First-principles data

Calculations on cubic Laves phase Co2Sc with vdW-DF-cx yield a net magnetic moment of 0.5 μB/atom.

Calculations on GaBr3 (space group P21/c) with rev-vdW-DF2 yield a lattice constant a of 8.883 Å, a lattice constant b of 5.554 Å, a lattice constant c of 10.941 Å and a cell angle β of 107.63 degrees.

Calculations on CuSe3Br (space group Pmna) with revPBE+D3 yield a formation energy of -0.1 eV/atom.

In experiments on MgS (Fm-3m), the zone-centre LO phonon is 430 cm⁻¹ (NaCl type). Calculations on rocksalt MgS (space group Fm-3m) with revPBE+D3 yield a highest phonon at Γ with LO-TO splitting of 420 cm⁻¹ and a LO phonon at Γ of 420 cm⁻¹.

With AM05, we obtain for chalcopyrite CuGaTe2 (space group I-42d) a volume of 27 Å³/atom.

Measurements on KHF2 (I4/mcm) find a highest zone-centre phonon of 1450 cm⁻¹ (infrared absorption between 90 and 293 K). With AM05, we obtain for alpha-KHF2 (space group I4/mcm) (remark: without LO-TO splitting) a highest zone-center phonon frequency of 1606 cm-1.

As measured, CaAl2Si2O7(OH)2·H2O (Cmcm) has a volume of 8.88 Å³/atom (295 K, diffraction). With r²SCAN+rVV10, we obtain for lawsonite (CaAl2Si2O7(OH)2·H2O) (space group Cmcm) a volume of 9 Å³/atom.

Measurements on Al5Y3O12 (Ia-3d) find a shear modulus of 114 GPa (single crystal, 295 K, from measured single-crystal elastic constants), a Young's modulus of 280 GPa (garnet, single crystal, average from measured elastic constants, Brillouin scattering), a Poisson's ratio of 0.246 (ceramic), a C11 of 333 GPa (cubic) and a C12 of 110.7 GPa (ultrasonic velocities). With MS2, we obtain for YAG (Al5Y3O12) an isotropic shear modulus of 111 GPa, an isotropic Young's modulus of 277 GPa, an isotropic Poisson's ratio of 0.251, an elastic constant C11 of 331 GPa, an elastic constant C12 of 113 GPa and an elastic constant C13 of 113 GPa.

Measurements on SrO2 (I4/mmm) find a formation enthalpy of -156.4 kcal/mol (single crystal, 298 K). Calculations on SrO2 (space group I4/mmm) with r²SCAN yield a formation energy of -2.1 eV/atom.

Calculations on green phase CuHo2BaO5 with r²SCAN+D3 (remark: in its own antiferromagnetic order; 4f moments left out) yield a net magnetic moment of 0.0 μB/atom.

When MgLiPO4 (Pnma) is measured, the volume is 10.05 Å³/atom (diffraction). With PBEsol, we obtain for olivine MgLiPO4 a volume of 10 Å³/atom.

In the lab, ReCl3 (R-3m) shows a volume of 26.13 Å³/atom (diffraction). Calculations on ReCl3 (space group R-3m) with rVV10 yield a volume of 26 Å³/atom.

Calculations on CuCa2O3 (space group Immm) with PBE+D3 yield an isotropic shear modulus of 66.9 GPa, an isotropic Young's modulus of 169 GPa, an isotropic Poisson's ratio of 0.263, an elastic constant C11 of 182 GPa, an elastic constant C12 of 34.3 GPa and an elastic constant C13 of 47.0 GPa.

When V4O7 (P-1) is measured, a = 5.504 Å (four-circle X-ray diffraction, on the paper's own axes). With HSEsol, we obtain for V4O7 (space group P-1) a lattice constant a of 5.479 Å, a lattice constant b of 6.778 Å, a lattice constant c of 6.903 Å, a cell angle α of 63.49 degrees, a cell angle β of 71.33 degrees and a cell angle γ of 76.20 degrees.

In the lab, TaAgO3 (R3c) shows a volume of 12.10 Å³/atom (diffraction). Calculations on rhombohedral TaAgO3 (space group R3c) with MS2 yield a volume of 12 Å³/atom.

When Cs2AgVS4 (Fddd) is measured, the volume is 30.87 Å³/atom (diffraction). Calculations on Cs2AgVS4 (space group Fddd) with rev-vdW-DF2 yield a volume of 30 Å³/atom.

Experimentally, CuDyGe (P63mc) has a = 4.231, c = 7.179 Å (polycrystal, 300 K, powder XRD). Calculations on CuDyGe (space group P6_3mc) with SCAN yield a lattice constant a of 4.188 Å and a lattice constant c of 7.194 Å.

Experimentally, YB6 (Pm-3m) has a Debye temperature of 922 K. Calculations on YB6 (space group Pm-3m) with PBE+D3 yield a longitudinal speed of sound of 8.70 km/s, a transverse speed of sound of 4.62 km/s and a Debye temperature of 651 K.

Calculations on Cr5B3 (space group I4/mcm) with r²SCAN+D3 yield a spin moment of Cr of 0.00 μB.

In the lab, Nb2Mg4O9 (P-3c1) shows a = 5.171 Å (Nb2Mn4O9 type). With revPBE+D3, we obtain for Nb2Mg4O9 (space group P-3c1) a lattice constant a of 5.167 Å and a lattice constant c of 13.986 Å.

Calculations on SnBa2CsS4Cl (space group P2_1/c) with LAK yield a lattice constant a of 10.090 Å, a lattice constant b of 8.986 Å, a lattice constant c of 12.781 Å and a cell angle β of 90.90 degrees.

When MnTlCl3 (Pm-3m) is measured, a = 5.025 Å (X-ray powder photographs). With r²SCAN+U+rVV10, we obtain for cubic perovskite MnTlCl3 (space group Pm-3m) a lattice constant a of 4.989 Å.

With OFR2, we obtain for AuBe5-type ZrNi5 (space group F-43m) a net magnetic moment of 0.1 μB/atom.

As measured, BaCoF4 (Cmc21) has an ordered moment of 3.4 μB (for Co, 4.7 K). Calculations on BaCoF4 (space group Cmc21) with BLYP yield a spin moment of Co of 2.51 μB.

With r²SCAN0, we obtain for Al4W (space group Cm) a lattice constant a of 5.221 Å, a lattice constant b of 17.644 Å, a lattice constant c of 5.185 Å and a cell angle β of 99.64 degrees.

As measured, FeTmO3 (Pnma) has a = 5.576, b = 7.584, c = 5.251 Å (diffraction, on the paper's own axes). With r²SCAN+D4, we obtain for orthoferrite FeTmO3 a lattice constant a of 5.550 Å, a lattice constant b of 7.526 Å and a lattice constant c of 5.178 Å.

With r²SCAN+D4, we obtain for Nb6K4O17 (space group Pna2_1) (remark: the highest of several in any direction) a LO phonon at Γ of 942 cm⁻¹.

In experiments on Cr2ZnO4 (Fd-3m), the volume is 10.32 Å³/atom (298 K, diffraction). Calculations on spinel Cr2ZnO4 with BLYP yield a volume of 11 Å³/atom.

Calculations on ZnTmCsTe3 (space group Cmcm) with BEEF-vdW yield a formation energy of -1.1 eV/atom.

Experimentally, NbLiO3 (R3c) has a shear modulus of 66.86 GPa (trigonal, single crystal, 298 K, Hill average of single-crystal constants, adiabatic, ultrasonic pulse), a Young's modulus of 170 GPa, a Poisson's ratio of 0.25, a C11 of 201.8 GPa (single crystal, congruent composition), a C12 of 54.72 GPa (single crystal, 299 K) and a C13 of 75.2 GPa (single crystal). With rev-vdW-DF2, we obtain for ferroelectric NbLiO3 an isotropic shear modulus of 65.5 GPa, an isotropic Young's modulus of 165 GPa, an isotropic Poisson's ratio of 0.259, an elastic constant C11 of 200 GPa, an elastic constant C12 of 62.1 GPa and an elastic constant C13 of 68.3 GPa.

Measurements on ZnSe (F-43m) find a volume of 22.55 Å³/atom (diffraction). With MS2, we obtain for zincblende ZnSe (space group F-43m) a volume of 22 Å³/atom.

When ZnCu2GeS4 (I-4) is measured, the band gap is 2.25 eV (single crystal, spectroscopic ellipsometry at room temperature). With B3LYP, we obtain for kesterite-type ZnCu2GeS4 (r2SCAN-optimized structure) a theoretical least direct gap of 2.16 eV.